DFT results

With r²SCAN, we obtain for cubic SrZrO3 in Pm-3m a cell volume per atom of 14.3 Å3/atom. In the lab, SrZrO3 (Pnma) shows a volume of 13.79 Å³/atom (diffraction).